Computed values

According to GGA-PBEsol, the (010) facet of O₅Ta₂ (space group Cmmm) (13.0 Å thick film) has a valence band maximum below the vacuum level of 5.64 eV.
At the HSE06@PBE level, the (0001) facet of lonsdaleite Si (12.7 Å slab, dangling bonds saturated with H) shows a valence band maximum below the vacuum level of 4.87 eV.
At the PBE+D3(BJ) level, an ultrathin sheet of InSbTe₃ (space group R3m) (number of layers: 1) (remark: doubtful) shows a valence band maximum below the vacuum level of 5.19 eV.
According to GGA-PBEsol, the (001) surface of rutile-type ZrO2 (space group P42/mnm) (6.5 Å film) has a valence band maximum below the vacuum level of 6.51 eV.
At the GGA-PBEsol level, the (112̄0) facet of Ge₃SiSn₂ (space group P3m1) (6.3 Å slab, dangling bonds saturated with H) shows a valence band maximum below the vacuum level of 4.66 eV.
At the AM05 level, the (010) facet of MgO₄Zn₃ (space group Amm2) (11.7 Å thick film) shows a valence band maximum below the vacuum level of 5.27 eV.
According to GGA-PBE, a (110) film of InSb (about 9 Å thick, with Bi for the outermost Sb) has a valence band maximum below the vacuum level of 4.17 eV.
At the GGA-PBEsol level, an ultrathin sheet of Ga₂In₂Se₃Te (remark: doubtful) shows a valence band maximum below the vacuum level of 5.30 eV.
According to HSE06@PBE, the (100) facet of HfO₂ (space group P4₂/nmc) (7.2 Å thick film) has a valence band maximum below the vacuum level of 7.06 eV.
According to r²SCAN, the (112̄0) facet of CuInO₂ (space group R3m) (6.9 Å thick film) has a valence band maximum below the vacuum level of 4.70 eV.
According to GGA-PBE, the (110) facet of HfPtSi (space group F4̄3m) (8.6 Å thick film) has a valence band maximum below the vacuum level of 4.11 eV.
At the PBE0@PBE level, the (112̄0) facet of Cd₂SeTe (space group P3m1) (6.7 Å thick film) shows a valence band maximum below the vacuum level of 6.46 eV.
According to r²SCAN, an ultrathin sheet of CdI2-type PtSe₂ (number of layers: 1) has a valence band maximum below the vacuum level of 5.95 eV.
At the r2SCAN+D3(BJ) level, the (001) facet of NaCl-type HK (5.6 Å thick film) shows a valence band maximum below the vacuum level of 3.99 eV.
According to HSE06@PBE, an ultrathin sheet of Ge₃PbSe₄ (remark: doubtful) has a valence band maximum below the vacuum level of 5.07 eV.
According to GGA-PBE, the (110) facet of zinc blende AlN (10.8 Å thick film) has a valence band maximum below the vacuum level of 5.51 eV. In the lab, AlN (P63mc) shows an ionisation energy of 9.5 eV (air-exposed epitaxial film, unchanged after sputter and anneal, synchrotron ARUPS).
According to GGA-PBEsol, the (110) facet of NNb (space group I4₁md) (5.1 Å thick film) has a valence band maximum below the vacuum level of 3.08 eV.
At the LDA level, the (112̄0) facet of AsIn₂P (space group R3m) (6.4 Å thick film) shows a valence band maximum below the vacuum level of 5.21 eV.
According to GGA-PBEsol, the (112̄0) facet of MgN₂Zr (space group R3̄m) (6.4 Å thick film) has a valence band maximum below the vacuum level of 3.75 eV.
At the LDA level, the (112̄0) facet of Ge₂Si₃Sn (space group P3m1) (4.0 Å slab, dangling bonds saturated with H) shows a valence band maximum below the vacuum level of 4.93 eV.
At the HSE06 level, the (112̄0) facet of MgO₂Zn (space group R3̄m) (6.1 Å thick film) shows a valence band maximum below the vacuum level of 5.91 eV.
At the GGA-PBE level, the (112̄0) facet of C₄Si₃Sn (space group R3m) (6.4 Å thick film) shows a valence band maximum below the vacuum level of 5.20 eV.
At the LDA level, an ultrathin sheet of BiSb₅Se₃Te₆ (space group Cm) (2 layers thick) shows a valence band maximum below the vacuum level of 4.89 eV.
According to GGA-PBE, a film with its surfaces parallel to the (010) planes of BaS₂Sn (roughly 12 Å in thickness, outermost Ba sites occupied by Sr) has a valence band maximum below the vacuum level of 4.17 eV.
At the HSE06 level, the (112̄0) facet of Pb₂SSe (space group P3m1) (10.4 Å thick film) shows a valence band maximum below the vacuum level of 4.77 eV.
At the GGA-PBE level, the (100) facet of FPPbZn (space group P4/nmm) (7.9 Å thick film) shows a valence band maximum below the vacuum level of 4.71 eV.
According to HSE06, Si substituting for Bi in a sheet of Bi2Te3 (7.14% Si) has a valence band maximum below the vacuum level of 5.30 eV.
According to GGA-PBEsol, the (110) facet of GaP (9.6 Å thick film) has a valence band maximum below the vacuum level of 5.31 eV. Experimentally, it has an ionisation energy of 5.95 eV ((110) face).
According to HSE06, an ultrathin sheet of Mo₂S₃Te (space group P2₁/m) (2 layers thick) has a valence band maximum below the vacuum level of 6.27 eV.
At the PBE0@PBE level, the (010) surface of GaAlB2N4 (space group Cm) (7.1 Å film) shows a valence band maximum below the vacuum level of 6.54 eV.
At the r²SCAN level, the (112̄0) facet of AsO₆PbSb (space group P312) (10.4 Å thick film) shows a valence band maximum below the vacuum level of 7.44 eV.
According to LDA, a sheet of Bi3SbS2TeSe3 (space group Cm) (1 layer) (remark: doubtful) has a valence band maximum below the vacuum level of 6.17 eV.